1. Cu3AsS4 (space group P-43m, No. 215), +3% biaxial strain in the (111) plane: HSE12 (remark: doubtful) calculated smallest direct gap 1.200 eV; vs observed: unstrained Cu3AsS4 (Pmn21): smallest direct gap = 1.44 eV (optical and photocurrent spectra)
2. ordered Mg0.8Zn0.2S (space group I-4m2, No. 119): HSE06 calculated smallest direct gap 4.175 eV, hole mass (harmonic mean over directions) 0.747 m_e
3. CH3Cl (space group Cmc21, No. 36), at 1.5 GPa: rVV10 calculated smallest direct gap 5.556 eV
4. BaSe (barium monoselenide) (space group P63/mmc, No. 194): HSE06 calculated smallest direct gap 2.877 eV; vs observed: BaSe (NaCl type, Fm-3m): smallest direct gap = 3.66 eV (single crystal, 2 K, direct gap at X point)
5. CdPb6STe6 (space group R3m, No. 160), -0.75% biaxial strain in the (0001) plane: HSE06 calculated smallest direct gap 1.052 eV, energy relative to the unstrained cell 0.761 meV/atom, mean in-plane stress, positive in tension -0.512 GPa
6. YScIn2N4 (yttrium scandium indium nitride) (space group I-4m2, No. 119), +4.5% biaxial strain in the (001) plane: LDA calculated smallest direct gap 1.426 eV
7. RbH (space group R3m): HSE06 calculated smallest direct gap 3.930 eV; vs observed: RbH (Fm-3m): band gap = 4.91 eV (powder, optical transmission)
8. Sr3AsSb (space group Pmmn), on the lattice of Sr3AsBi: rev-vdW-DF2 calculated smallest direct gap 0.872 eV